Relaxed structures from a DFT study of Sn on Zn's site in ZnS (F-43m)

They can include metastable forms and reference structures, such as a clean host or a free molecule. Learned potentials proposed many of the starting structures, and made any amorphous part.

A periodic cell (S27SnZn26, charge +2), relaxed in r2SCAN with forces of up to 0.34 eV/Å left:
54
Lattice="-8.0852 0 8.0852 0 8.0852 8.0852 -8.0852 8.0852 0" pbc="T T T"
Zn -2.767 2.768 0.064
Zn -5.337 5.339 0.065
Zn -5.386 2.697 2.701
Zn -2.699 5.385 2.698
Zn -2.756 0.069 2.758
Zn -0.064 2.766 2.766
Zn -8.012 5.331 2.755
Zn -5.327 8.021 2.76
S -4.039 4.033 4.044
S -6.737 6.736 4.057
S -9.424 9.423 4.055
Zn -5.325 0.07 5.324
Zn -8.021 2.769 5.318
Zn -0.066 5.337 5.335
Zn -2.764 8.02 5.323
Zn -2.7 2.696 5.389
Zn -10.766 5.415 5.407
Zn -5.386 5.381 5.386
Zn -8.083 8.089 5.413
Zn -5.41 10.77 5.408
S -6.744 4.046 6.746
S -9.427 6.738 6.742
S -4.053 6.734 6.741
S -12.118 9.421 6.748
S -6.739 9.427 6.742
S -9.428 12.11 6.741
Zn -5.318 2.769 8.021
Zn -2.748 5.337 8.021
Sn -8.084 0.028 8.081
Zn -8.086 5.417 8.086
Zn -10.758 8.087 8.087
Zn -5.411 8.088 8.083
Zn -8.085 10.763 8.085
S -9.426 4.044 9.428
S -12.117 6.737 9.433
S -6.74 6.738 9.428
S -9.429 9.425 9.431
S -4.051 9.424 9.427
S -6.737 12.108 9.431
S -14.775 9.464 9.478
S -12.121 12.133 9.452
S -9.454 14.784 9.467
Zn -5.408 5.414 10.765
Zn -8.087 8.086 10.757
Zn -10.762 10.771 10.76
S -9.431 6.736 12.117
S -6.745 9.422 12.118
S -12.128 9.452 12.127
S -14.805 12.131 12.135
S -9.451 12.133 12.122
S -12.125 14.804 12.126
S -9.478 9.469 14.771
S -12.135 12.131 14.806
S -14.795 14.792 14.798

A periodic cell (S27SnZn26), relaxed in r2SCAN:
54
Lattice="-8.0852 0 8.0852 0 8.0852 8.0852 -8.0852 8.0852 0" pbc="T T T"
Zn -2.63 2.648 0.021
Sn -7.779 7.703 0.307
Zn -5.428 2.777 2.658
Zn -2.807 0.082 2.767
S -4.064 4.088 4.022
S -6.768 6.782 4.013
S -9.459 9.474 4.045
Zn -5.316 0.084 5.28
Zn -2.705 2.765 5.379
Zn -10.774 5.388 5.396
Zn -5.417 5.446 5.358
Zn -8.107 8.124 5.385
Zn -8.066 2.65 5.452
Zn -2.632 8.083 5.453
S -6.738 4.081 6.723
S -9.437 6.757 6.733
S -4.065 6.751 6.736
S -6.749 9.45 6.74
S -12.123 9.475 6.712
S -9.438 12.18 6.735
Zn -5.348 2.785 8.039
Zn -8.086 5.421 8.083
Zn -2.78 5.366 8.075
Zn -10.784 8.123 8.065
Zn -5.404 8.105 8.09
Zn -8.098 10.815 8.074
S -9.446 4.08 9.433
S -6.731 6.739 9.44
S -12.155 6.78 9.404
S -9.43 9.449 9.423
S -4.078 9.474 9.435
S -6.772 12.207 9.398
S -12.125 12.107 9.459
S -14.653 9.704 9.598
S -9.776 14.643 9.694
Zn -8.129 2.782 10.82
Zn -10.81 5.444 10.756
Zn -13.433 8.149 10.821
Zn -8.08 8.104 10.768
Zn -10.77 10.782 10.801
Zn -13.472 13.476 10.786
Zn -8.148 13.454 10.844
S -9.432 6.749 12.108
S -6.735 9.473 12.093
S -14.799 12.105 12.132
S -12.122 14.801 12.133
S -12.061 9.418 12.195
S -9.42 12.062 12.203
Zn -8.094 5.365 13.396
Zn -13.454 10.781 13.487
S -14.555 14.643 14.482
S -12.049 12.06 14.837
S -9.323 9.335 14.932
Zn -13.407 13.451 16.109

A periodic cell (S27SnZn26, charge -2), relaxed in r2SCAN with forces of up to 0.14 eV/Å left:
54
Lattice="-8.0852 0 8.0852 0 8.0852 8.0852 -8.0852 8.0852 0" pbc="T T T"
Zn -5.717 5.844 0.201
Zn -2.7 0.105 2.699
Zn -5.388 2.722 2.664
S -4.033 4.059 4.031
S -6.742 6.753 4.017
S -9.415 9.462 4.034
Zn -5.277 0.051 5.279
Zn -8.082 2.684 5.436
Zn -2.676 2.714 5.383
Zn -5.373 5.449 5.371
Zn -8.086 8.104 5.382
Zn -0.234 5.865 5.734
S -6.712 4.079 6.718
S -9.434 6.729 6.711
S -4.017 6.751 6.744
S -6.727 9.432 6.729
S -12.117 9.45 6.722
S -9.457 12.102 6.756
Sn -7.931 15.307 7.933
Zn -5.428 2.69 8.091
Zn -8.082 5.412 8.086
Zn -10.767 8.094 8.065
Zn -5.384 8.102 8.086
Zn -8.079 10.78 8.072
Zn -10.842 13.415 8.103
S -9.414 4.039 9.417
S -6.705 6.727 9.441
S -14.865 9.445 9.364
S -9.42 9.434 9.428
S -4.035 9.463 9.415
S -12.173 12.067 9.449
S -6.763 12.108 9.446
S -12.077 6.789 9.471
S -9.666 14.652 9.665
Zn -10.751 5.386 10.742
Zn -13.507 8.169 10.723
Zn -16.104 10.786 10.728
Zn -8.059 8.091 10.771
Zn -10.798 10.761 10.801
Zn -8.104 13.417 10.841
Zn -13.499 13.421 10.865
S -12.014 14.82 12.021
S -9.477 6.788 12.069
S -12.142 9.423 12.15
S -6.716 9.454 12.116
S -14.882 12.069 12.095
S -9.439 12.063 12.179
Zn -10.719 8.164 13.511
Zn -13.459 10.88 13.459
Zn -10.855 13.423 13.499
S -14.128 14.274 14.112
S -9.353 9.434 14.879
S -12.086 12.067 14.881
Zn -10.723 10.784 16.108

A periodic cell (S27SnZn26, charge -4), relaxed in r2SCAN with forces of up to 0.24 eV/Å left:
54
Lattice="-8.0852 0 8.0852 0 8.0852 8.0852 -8.0852 8.0852 0" pbc="T T T"
Zn -2.143 0.395 2.041
Zn -5.368 2.695 2.674
S -4.014 4.034 4.045
S -6.714 6.732 4.024
S -9.384 9.439 4.003
Zn -8.077 8.069 5.345
Zn -5.394 5.429 5.38
Zn -13.426 8.115 5.389
Zn -10.724 10.737 5.354
Zn -0.512 6.033 6.235
S -6.705 4.044 6.698
S -9.415 6.703 6.716
S -4.056 6.784 6.671
S -12.064 9.43 6.723
S -6.719 9.387 6.717
S -9.449 11.963 6.776
Zn -10.673 2.657 8.021
Zn -2.361 5.773 7.96
Zn -8.046 5.384 8.076
Zn -10.757 8.065 8.077
Zn -5.37 8.059 8.088
Zn -8.053 10.721 8.09
Zn -13.437 10.762 8.057
Sn -8.432 15.551 8.629
S -9.374 4.027 9.449
S -14.707 9.502 9.417
S -4.064 9.494 9.363
S -12.201 12.057 9.374
S -6.689 12.057 9.398
S -12.076 6.702 9.465
S -6.705 6.704 9.451
S -9.407 9.373 9.47
S -10.482 14.321 10.179
Zn -8.133 13.737 10.45
Zn -13.482 8.12 10.749
Zn -10.794 10.877 10.735
Zn -10.7 5.385 10.819
Zn -8.035 8.05 10.827
Zn -15.992 10.796 10.819
Zn -13.43 13.364 10.867
S -6.689 9.447 12.114
S -12.128 9.474 12.093
S -9.357 12.145 12.065
S -9.41 6.749 12.203
S -14.877 12.188 12.218
S -12.253 14.791 12.246
Zn -13.506 10.839 13.422
Zn -8.082 10.848 13.376
Zn -10.809 13.461 13.376
Zn -10.774 8.215 13.466
S -9.355 9.537 14.678
S -12.068 12.08 14.809
S -14.586 14.882 14.841
Zn -13.43 13.43 16.142

A periodic cell (S27SnZn26, charge -3, atomic moments summing to 0.5 μB), relaxed in r2SCAN with forces of up to 0.21 eV/Å left:
54
Lattice="-8.0852 0 8.0852 0 8.0852 8.0852 -8.0852 8.0852 0" pbc="T T T"
Zn -2.266 0.249 2.282
S -4.025 4.038 4.025
S -6.72 6.757 4.001
S -9.345 9.465 3.997
Zn -10.762 10.727 5.332
Zn -8.068 2.693 5.388
Zn -5.409 5.415 5.361
Zn -13.411 8.105 5.354
Zn -8.072 8.081 5.368
Zn -0.506 5.981 6.136
S -6.712 4.054 6.712
S -9.416 6.715 6.718
S -4.08 6.766 6.675
S -12.081 9.426 6.713
S -6.703 9.41 6.717
S -9.443 11.938 6.731
Zn -2.362 5.708 7.878
Zn -10.705 2.713 8.04
Zn -13.427 5.379 8.046
Zn -8.043 5.408 8.087
Zn -10.757 8.085 8.074
Zn -5.372 8.074 8.086
Zn -8.063 10.723 8.086
Zn -13.433 10.782 8.059
Sn -8.436 15.544 8.539
S -9.393 4.059 9.448
S -12.096 6.729 9.447
S -14.743 9.544 9.406
S -4.026 9.473 9.389
S -12.178 12.073 9.367
S -6.719 12.108 9.393
S -6.686 6.718 9.454
S -9.406 9.39 9.469
S -10.294 14.194 10.128
Zn -8.101 13.637 10.604
Zn -13.488 8.165 10.718
Zn -5.382 10.793 10.747
Zn -10.801 10.858 10.744
Zn -10.73 5.414 10.805
Zn -8.032 8.061 10.812
Zn -15.983 10.872 10.805
Zn -13.404 13.387 10.861
S -12.139 9.472 12.106
S -6.695 9.45 12.112
S -9.357 12.067 12.142
S -9.43 6.774 12.175
S -14.863 12.235 12.219
S -12.17 14.844 12.182
Zn -13.505 10.863 13.412
Zn -10.794 13.471 13.377
Zn -10.792 8.196 13.475
S -9.392 9.481 14.783
S -12.074 12.107 14.809
S -14.597 14.86 14.784

A periodic cell (S27SnZn26, charge -1, atomic moments summing to 0.5 μB), relaxed in r2SCAN:
54
Lattice="-8.0852 0 8.0852 0 8.0852 8.0852 -8.0852 8.0852 0" pbc="T T T"
Zn -5.407 2.775 2.666
Zn -2.776 0.148 2.775
Zn -8.116 5.39 2.751
S -4.04 4.088 4.035
S -6.748 6.758 4.04
S -9.426 9.496 4.06
Zn -5.278 0.147 5.279
Zn -8.091 2.694 5.44
Zn -2.676 2.772 5.399
Zn -5.393 5.441 5.389
Zn -8.097 8.111 5.382
S -6.729 4.074 6.73
S -9.44 6.745 6.723
S -4.042 6.756 6.748
S -6.732 9.441 6.733
S -12.101 9.492 6.733
S -9.418 12.167 6.756
Sn -8.032 15.322 8.03
Zn -10.706 2.687 8.069
Zn -5.439 2.7 8.097
Zn -13.418 5.394 8.06
Zn -8.083 5.415 8.082
Zn -2.753 5.39 8.114
Zn -10.78 8.109 8.069
Zn -5.384 8.109 8.094
Zn -8.083 10.79 8.078
S -9.428 4.074 9.435
S -6.721 6.742 9.441
S -12.121 6.759 9.416
S -14.859 9.438 9.376
S -9.426 9.441 9.431
S -4.061 9.495 9.425
S -12.17 12.072 9.438
S -6.76 12.173 9.41
S -9.819 14.621 9.816
Zn -8.059 2.692 10.715
Zn -13.527 8.126 10.722
Zn -10.771 5.44 10.768
Zn -8.069 8.105 10.78
Zn -10.8 10.774 10.799
Zn -13.458 13.476 10.803
S -9.416 6.755 12.122
S -12.119 9.377 12.127
S -6.73 9.491 12.099
S -14.818 12.061 12.075
S -12.098 14.843 12.106
S -9.433 12.066 12.171
Zn -8.065 5.394 13.425
Zn -13.445 10.778 13.45
Zn -10.717 8.119 13.532
Zn -10.796 13.472 13.458
S -14.327 14.533 14.327
S -12.064 12.056 14.824
S -9.367 9.428 14.868

A periodic cell (S27SnZn26, charge +1, atomic moments summing to 0.7 μB), relaxed in r2SCAN with forces of up to 0.12 eV/Å left:
54
Lattice="-8.0852 0 8.0852 0 8.0852 8.0852 -8.0852 8.0852 0" pbc="T T T"
Zn -5.335 5.354 0.036
Sn -8.062 8.072 0.024
Zn -2.736 2.759 0.052
Zn -5.383 2.711 2.701
Zn -8.049 5.354 2.749
Zn -2.694 5.4 2.706
Zn -5.337 8.062 2.748
Zn -2.749 0.047 2.762
Zn -0.032 2.763 2.759
S -4.038 4.05 4.048
S -6.732 6.744 4.054
S -9.426 9.44 4.056
Zn -5.323 0.047 5.336
Zn -8.031 2.759 5.348
Zn -0.026 5.352 5.346
Zn -2.693 2.713 5.393
Zn -10.763 5.406 5.407
Zn -5.379 5.401 5.391
Zn -8.081 8.096 5.404
Zn -2.729 8.058 5.356
Zn -5.39 10.779 5.409
S -6.726 4.059 6.747
S -9.424 6.745 6.747
S -4.04 6.744 6.747
S -12.115 9.44 6.744
S -6.736 9.435 6.747
S -9.426 12.132 6.745
Zn -5.326 2.764 8.054
Zn -8.078 5.414 8.092
Zn -2.74 5.351 8.06
Zn -10.767 8.097 8.089
Zn -5.393 8.097 8.091
Zn -8.081 10.784 8.089
S -9.424 4.059 9.443
S -12.117 6.744 9.438
S -6.731 6.745 9.44
S -9.423 9.436 9.435
S -4.042 9.438 9.44
S -6.733 12.132 9.437
S -12.115 12.13 9.462
S -14.688 9.579 9.566
S -9.57 14.703 9.578
Zn -5.392 5.408 10.778
Zn -8.079 8.097 10.776
Zn -10.761 10.779 10.781
S -9.424 6.744 12.129
S -12.116 9.447 12.139
S -6.729 9.438 12.127
S -14.796 12.131 12.14
S -9.436 12.129 12.137
S -12.119 14.805 12.137
S -9.534 9.56 14.721
S -14.677 14.704 14.687
S -12.118 12.129 14.819

A periodic cell (S27SnZn26), relaxed in r2SCAN with forces of up to 0.12 eV/Å left:
54
Lattice="-8.0852 0 8.0852 0 8.0852 8.0852 -8.0852 8.0852 0" pbc="T T T"
Zn -2.713 2.764 0.11
Zn -5.276 5.338 0.062
Zn -5.453 8.046 2.661
Zn -8.078 10.664 2.65
Zn -5.35 2.74 2.761
Zn -8.047 5.329 2.828
Zn -10.824 8.133 2.862
S -3.984 4.059 4.116
S -6.711 6.71 4.12
S -9.403 9.434 4.133
Zn -8.007 2.763 5.399
Zn -10.762 5.345 5.44
Zn -13.326 8.136 5.367
Zn -5.384 10.74 5.414
Zn -5.322 5.415 5.466
Zn -8.061 8.068 5.46
Zn -10.718 10.822 5.478
S -6.686 4.051 6.791
S -9.411 6.697 6.781
S -3.984 6.751 6.825
S -12.062 9.434 6.795
S -6.707 9.41 6.807
S -9.374 12.163 6.823
Sn -0.367 7.618 7.75
Zn -8.052 5.387 8.138
Zn -10.73 8.072 8.132
Zn -13.538 10.672 8.122
Zn -8.043 10.78 8.145
Zn -5.354 8.089 8.162
Zn -10.835 13.405 8.211
S -14.95 9.236 9.323
S -9.401 4.053 9.508
S -12.075 6.721 9.485
S -6.699 6.719 9.493
S -9.387 9.415 9.486
S -4.017 9.444 9.517
S -12.19 12.009 9.473
S -6.7 12.145 9.486
S -9.656 14.62 9.823
Zn -8.03 8.091 10.835
Zn -10.782 10.738 10.818
Zn -13.461 13.427 10.829
Zn -10.722 5.426 10.866
S -12.183 9.38 12.1
S -14.819 12.005 12.09
S -9.366 6.755 12.212
S -6.68 9.442 12.181
S -9.435 12.065 12.17
S -12.104 14.758 12.173
Zn -10.809 8.129 13.472
Zn -16.073 13.406 13.455
S -14.449 14.624 14.622
S -9.581 9.691 14.701
S -12.114 12.062 14.85

A periodic cell (S27SnZn26, charge -1, atomic moments summing to 0.5 μB), relaxed in r2SCAN:
54
Lattice="-8.0852 0 8.0852 0 8.0852 8.0852 -8.0852 8.0852 0" pbc="T T T"
Zn -5.407 2.784 2.642
Zn -8.104 5.403 2.73
Zn -2.777 0.158 2.776
S -4.035 4.09 4.017
S -6.74 6.77 4.016
S -9.412 9.506 4.038
Zn -5.268 0.16 5.271
Zn -8.078 2.702 5.418
Zn -2.667 2.769 5.383
Zn -5.394 5.44 5.369
Zn -8.089 8.117 5.364
S -6.72 4.072 6.717
S -9.427 6.754 6.711
S -4.043 6.763 6.724
S -12.095 9.506 6.725
S -6.727 9.452 6.714
S -9.406 12.174 6.733
Sn -8.19 15.367 7.941
Zn -13.405 5.398 8.031
Zn -10.718 2.703 8.061
Zn -5.439 2.694 8.101
Zn -8.075 5.416 8.065
Zn -2.739 5.401 8.08
Zn -10.772 8.117 8.052
Zn -5.385 8.11 8.074
Zn -8.079 10.796 8.06
S -9.42 4.071 9.42
S -6.716 6.747 9.424
S -12.121 6.765 9.396
S -14.866 9.413 9.352
S -9.421 9.452 9.414
S -4.056 9.498 9.41
S -12.162 12.085 9.418
S -6.756 12.201 9.381
S -9.857 14.595 9.846
Zn -8.032 2.693 10.697
Zn -10.768 5.44 10.744
Zn -13.517 8.133 10.703
Zn -8.064 8.112 10.757
Zn -10.792 10.788 10.779
Zn -13.448 13.481 10.782
S -9.413 6.762 12.094
S -12.12 9.396 12.106
S -6.726 9.499 12.08
S -14.813 12.086 12.068
S -12.103 14.842 12.112
S -9.421 12.076 12.152
Zn -8.061 5.406 13.406
Zn -13.446 10.79 13.431
Zn -10.776 13.478 13.446
Zn -10.729 8.115 13.496
S -14.361 14.59 14.359
S -9.393 9.447 14.832
S -12.066 12.075 14.801

A periodic cell (S27SnZn26), relaxed in r2SCAN with forces of up to 0.13 eV/Å left:
54
Lattice="-8.0852 0 8.0852 0 8.0852 8.0852 -8.0852 8.0852 0" pbc="T T T"
Zn -2.652 2.663 0.01
Zn -5.426 2.783 2.659
Zn -2.805 0.096 2.782
S -4.055 4.083 4.029
S -6.771 6.758 4.017
S -9.452 9.474 4.054
Zn -5.303 0.097 5.284
Zn -8.073 2.663 5.432
Zn -2.691 2.773 5.392
Zn -5.415 5.43 5.368
Zn -8.103 8.113 5.384
Zn -2.672 8.08 5.414
S -6.746 4.067 6.724
S -9.441 6.746 6.729
S -4.061 6.741 6.738
S -6.749 9.445 6.741
S -12.112 9.475 6.719
S -9.428 12.194 6.744
Zn -5.382 2.746 8.043
Zn -8.088 5.417 8.083
Zn -2.793 5.353 8.095
Zn -10.784 8.113 8.069
Zn -5.399 8.102 8.089
Zn -8.093 10.816 8.078
Sn -7.906 15.795 8.265
S -9.446 4.066 9.424
S -6.729 6.736 9.44
S -12.152 6.758 9.401
S -9.429 9.444 9.423
S -4.076 9.475 9.437
S -12.158 12.078 9.449
S -6.768 12.212 9.4
S -14.712 9.604 9.542
S -9.802 14.63 9.729
Zn -8.125 2.746 10.788
Zn -10.8 5.431 10.756
Zn -13.45 8.117 10.805
Zn -8.08 8.102 10.772
Zn -10.781 10.777 10.79
Zn -8.158 13.447 10.844
Zn -13.469 13.474 10.787
S -9.431 6.742 12.111
S -6.732 9.473 12.095
S -14.807 12.08 12.1
S -12.126 14.806 12.132
S -12.091 9.413 12.164
S -9.435 12.053 12.195
Zn -8.076 5.354 13.381
Zn -13.466 10.776 13.474
Zn -10.783 13.473 13.472
S -14.526 14.632 14.458
S -12.06 12.051 14.817
S -9.384 9.37 14.871
Zn -13.408 13.445 16.097

A periodic cell (S27SnZn26, charge -2), relaxed in r2SCAN with forces of up to 0.14 eV/Å left:
54
Lattice="-8.0852 0 8.0852 0 8.0852 8.0852 -8.0852 8.0852 0" pbc="T T T"
Zn -2.76 0.109 2.787
Zn -8.108 5.38 2.763
S -4.059 4.056 4.025
S -6.739 6.768 4.02
S -9.4 9.466 4.016
Zn -5.314 0.102 5.338
Zn -2.723 2.655 5.348
Zn -5.404 5.427 5.376
Zn -8.087 8.118 5.385
Zn -8.079 2.657 5.49
Zn -0.441 5.875 5.912
S -6.723 4.079 6.738
S -9.424 6.75 6.739
S -4.071 6.789 6.688
S -6.705 9.426 6.734
S -9.463 11.931 6.715
S -12.14 9.464 6.755
Zn -2.231 5.834 7.713
Zn -13.388 5.363 8.039
Zn -10.682 2.663 8.091
Zn -8.062 5.427 8.106
Zn -10.783 8.114 8.079
Zn -5.385 8.084 8.098
Zn -8.088 10.734 8.077
Zn -13.441 10.879 8.158
Sn -7.983 15.353 8.226
S -9.428 4.079 9.445
S -12.149 6.762 9.427
S -4.053 9.467 9.437
S -14.81 9.585 9.43
S -12.087 12.185 9.382
S -6.767 12.155 9.395
S -6.699 6.736 9.467
S -9.431 9.422 9.46
S -9.906 14.497 9.9
Zn -13.529 8.19 10.722
Zn -5.423 10.829 10.747
Zn -10.833 10.856 10.742
Zn -10.791 5.427 10.768
Zn -8.068 8.082 10.785
Zn -16.075 10.887 10.803
Zn -13.424 13.384 10.823
S -9.483 6.793 12.102
S -12.135 9.465 12.109
S -6.733 9.465 12.117
S -9.406 12.032 12.209
S -14.856 12.191 12.166
S -12.114 14.842 12.159
Zn -13.505 10.852 13.408
Zn -10.772 8.2 13.488
Zn -10.775 13.469 13.463
S -14.402 14.52 14.382
S -12.035 12.034 14.827
S -9.344 9.366 14.917

A periodic cell (S27SnZn26, charge -1, atomic moments summing to 0.5 μB), relaxed in r2SCAN:
54
Lattice="-8.0852 0 8.0852 0 8.0852 8.0852 -8.0852 8.0852 0" pbc="T T T"
Zn -5.399 2.782 2.688
Zn -2.794 0.157 2.794
Zn -8.101 5.404 2.753
S -4.035 4.106 4.05
S -6.747 6.775 4.056
S -9.434 9.509 4.068
Zn -5.289 0.158 5.292
Zn -2.668 2.8 5.416
Zn -5.393 5.457 5.4
Zn -8.096 8.128 5.392
Zn -8.106 2.702 5.463
S -6.731 4.089 6.736
S -9.44 6.761 6.73
S -12.1 9.51 6.738
S -6.736 9.454 6.748
S -4.037 6.771 6.755
S -9.406 12.205 6.765
Zn -10.708 2.702 8.066
Zn -5.437 2.718 8.091
Zn -13.413 5.403 8.068
Zn -8.083 5.43 8.087
Zn -2.758 5.403 8.122
Zn -10.778 8.127 8.075
Zn -5.379 8.124 8.105
Zn -8.082 10.809 8.089
Sn -7.97 15.349 8.198
S -9.434 4.088 9.441
S -12.114 6.775 9.425
S -6.724 6.759 9.446
S -14.847 9.475 9.407
S -9.422 9.453 9.435
S -4.056 9.511 9.436
S -12.171 12.074 9.447
S -6.745 12.169 9.423
S -9.868 14.594 9.869
Zn -8.079 2.717 10.733
Zn -13.521 8.132 10.735
Zn -10.769 5.458 10.778
Zn -8.064 8.123 10.792
Zn -10.79 10.786 10.808
Zn -13.458 13.487 10.799
S -9.414 6.772 12.135
S -12.116 9.393 12.139
S -6.735 9.51 12.116
S -14.808 12.073 12.086
S -12.124 14.848 12.131
S -9.427 12.078 12.181
Zn -8.049 5.404 13.415
Zn -10.712 8.143 13.545
Zn -13.447 10.785 13.466
Zn -10.792 13.482 13.462
S -14.382 14.591 14.386
S -12.072 12.077 14.828
S -9.364 9.433 14.892

A periodic cell (S27SnZn26, charge -1, atomic moments summing to 0.5 μB), relaxed in r2SCAN with forces of up to 0.11 eV/Å left:
54
Lattice="-8.0852 0 8.0852 0 8.0852 8.0852 -8.0852 8.0852 0" pbc="T T T"
Sn -7.693 7.43 0.388
Zn -5.41 2.747 2.676
Zn -8.096 5.394 2.74
Zn -2.797 0.11 2.764
S -4.053 4.096 4.033
S -6.756 6.769 4.07
S -9.449 9.489 4.053
Zn -5.32 0.11 5.289
Zn -2.691 2.783 5.393
Zn -5.403 5.446 5.394
Zn -8.101 8.125 5.391
S -6.747 4.078 6.718
S -9.441 6.76 6.73
S -4.038 6.764 6.735
S -12.116 9.49 6.722
S -6.747 9.454 6.741
S -9.427 12.2 6.745
Zn -5.391 2.767 8.051
Zn -13.428 5.39 8.073
Zn -8.087 5.419 8.082
Zn -2.763 5.399 8.098
Zn -10.779 8.125 8.071
Zn -5.386 8.113 8.084
Zn -8.093 10.812 8.078
S -9.45 4.079 9.424
S -12.1 6.768 9.415
S -6.733 6.757 9.438
S -9.429 9.453 9.425
S -4.064 9.485 9.425
S -12.144 12.099 9.444
S -6.751 12.141 9.419
S -14.731 9.644 9.523
S -9.815 14.61 9.778
Zn -13.508 8.103 10.747
Zn -8.119 2.766 10.778
Zn -10.775 5.446 10.768
Zn -8.085 8.112 10.786
Zn -10.786 10.785 10.806
Zn -13.471 13.48 10.785
S -9.435 6.763 12.134
S -12.11 9.399 12.143
S -6.745 9.485 12.108
S -14.813 12.098 12.113
S -12.131 14.829 12.124
S -9.425 12.088 12.172
Zn -8.073 5.399 13.412
Zn -10.716 8.158 13.54
Zn -13.449 10.784 13.468
Zn -8.128 10.758 13.534
Zn -10.789 13.479 13.465
S -14.472 14.606 14.44
S -12.082 12.087 14.828
S -9.366 9.418 14.892
Zn -10.722 10.759 16.129

A periodic cell (S64SnZn63, charge +2), relaxed in r2SCAN:
128
Lattice="-10.7802 0 10.7802 0 10.7802 10.7802 -10.7802 10.7802 0" pbc="T T T"
Zn -5.392 5.393 0.007
Zn -2.773 2.774 0.069
Zn -8.011 8.013 0.073
Zn -5.408 2.707 2.707
Zn -8.074 5.376 2.706
Zn -2.707 5.408 2.707
Zn -5.376 8.076 2.706
Zn -2.772 0.075 2.773
Zn -0.069 2.774 2.773
Zn -10.706 8.011 2.771
Zn -8.009 10.71 2.772
S -4.042 4.04 4.043
S -6.738 6.737 4.043
S -9.434 9.435 4.062
S -12.123 12.126 4.061
Zn -5.391 0.008 5.391
Zn -8.075 2.708 5.373
Zn -2.706 2.707 5.409
Zn -10.773 5.393 5.389
Zn -5.391 5.391 5.391
Zn -0.007 5.393 5.392
Zn -13.473 8.089 5.405
Zn -8.074 8.076 5.407
Zn -2.706 8.076 5.376
Zn -10.78 10.782 5.427
Zn -5.391 10.773 5.39
Zn -8.087 13.475 5.408
S -6.739 4.04 6.74
S -9.436 6.736 6.739
S -4.042 6.737 6.739
S -12.13 9.43 6.744
S -6.737 9.435 6.739
S -14.823 12.123 6.739
S -9.43 12.129 6.745
S -12.123 14.822 6.739
Zn -8.01 0.074 8.01
Zn -10.71 2.776 8.007
Zn -0.073 8.012 8.01
Zn -2.773 10.711 8.008
Zn -5.372 2.708 8.076
Zn -13.475 5.41 8.086
Zn -8.074 5.407 8.075
Zn -2.706 5.376 8.075
Zn -16.156 8.089 8.088
Zn -10.777 8.09 8.089
Zn -5.405 8.075 8.076
Zn -13.471 10.785 8.09
Zn -8.089 10.777 8.09
Zn -10.784 13.472 8.091
Zn -5.408 13.475 8.087
Zn -8.088 16.157 8.088
S -9.436 4.058 9.437
S -12.13 6.742 9.431
S -6.737 6.736 9.437
S -14.818 9.43 9.432
S -9.433 9.431 9.434
S -4.06 9.435 9.435
S -17.501 12.125 9.438
S -12.126 12.125 9.435
S -6.744 12.129 9.431
S -14.822 14.823 9.438
S -9.431 14.817 9.431
S -12.125 17.499 9.436
Zn -8.008 2.775 10.711
Zn -2.77 8.011 10.708
Sn -10.779 0.006 10.779
Zn -10.781 5.428 10.781
Zn -5.389 5.392 10.774
Zn -13.472 8.091 10.784
Zn -8.089 8.09 10.777
Zn -16.135 10.782 10.781
Zn -10.78 10.78 10.781
Zn -5.426 10.782 10.78
Zn -13.471 13.472 10.777
Zn -8.09 13.472 10.784
Zn -10.78 16.136 10.781
S -12.125 4.058 12.125
S -14.824 6.737 12.125
S -9.431 6.742 12.131
S -17.5 9.436 12.127
S -12.127 9.432 12.128
S -6.743 9.43 12.13
S -14.817 12.129 12.131
S -9.434 12.125 12.127
S -4.059 12.126 12.124
S -17.511 14.829 12.141
S -12.13 14.817 12.131
S -6.738 14.822 12.124
S -14.826 17.513 12.138
S -9.434 17.498 12.126
S -20.159 12.173 12.181
S -12.175 20.161 12.178
Zn -8.086 5.409 13.475
Zn -10.784 8.091 13.472
Zn -5.405 8.089 13.473
Zn -13.472 10.777 13.472
Zn -8.09 10.785 13.472
Zn -16.154 13.475 13.475
Zn -10.777 13.472 13.471
Zn -13.473 16.157 13.474
S -12.124 6.737 14.825
S -14.823 9.435 14.824
S -9.431 9.43 14.818
S -17.512 12.138 14.83
S -12.131 12.129 14.818
S -6.738 12.122 14.824
S -20.201 14.829 14.831
S -14.825 14.825 14.825
S -9.437 14.822 14.823
S -17.516 17.518 14.825
S -12.136 17.514 14.827
S -14.827 20.202 14.829
Zn -10.781 10.782 16.134
Zn -8.088 8.089 16.156
Zn -13.475 13.476 16.153
Zn -16.171 16.173 16.171
S -12.126 9.437 17.501
S -14.83 12.139 17.512
S -9.437 12.124 17.502
S -17.517 14.825 17.517
S -12.14 14.83 17.511
S -20.203 17.514 17.515
S -14.825 17.518 17.517
S -17.514 20.203 17.515
S -12.178 12.176 20.158
S -14.831 14.829 20.201
S -17.515 17.514 20.204
S -20.167 20.16 20.167
